Computed values

cubic TaGe (space group F-43m) was studied in DFT (PBE), where its average volume per atom equals 25.1 Å^3/atom.
Within LAK, cubic Pd (space group Im-3m) is found to have an average volume per atom of 16.5 Å^3/atom. When Pd (Fm-3m) is measured, the volume is 14.71 Å³/atom (diffraction).
Within SevenNet-l3i5 (machine-learned potential), tetragonal scheelite BiVO4 (space group I41/a) (-1.5% uniaxial strain along [110]) is found to have an average volume per atom of 13.1 Å^3/atom. When unstrained BiVO4 (Pbcn) is measured, the volume is 13.44 Å³/atom (diffraction).
Within PBE+D3(BJ), trigonal W2S3Te (space group P3m1) (P3m1 order with 20% unlike pairs) is found to have an average volume per atom of 18.8 Å^3/atom.
spinel CdY2S4 (space group Fd-3m) (at 1 GPa) was studied in r2SCAN+D3(BJ)-ATM, where its average volume per atom equals 24.8 Å^3/atom.
tetragonal NiPd2MoGe2 (space group P-4m2) (-0.8% biaxial strain in the (100) plane) was studied in r2SCAN meta-GGA, where its average volume per atom equals 14.8 Å^3/atom.
Within DFT (PBE), cubic HgCo3C (space group Pm-3m) is found to have an average volume per atom of 11.4 Å^3/atom.
Ti2Pt2GeSi (space group P-4m2) was studied in DFT-LDA, where its average volume per atom equals 16.6 Å^3/atom.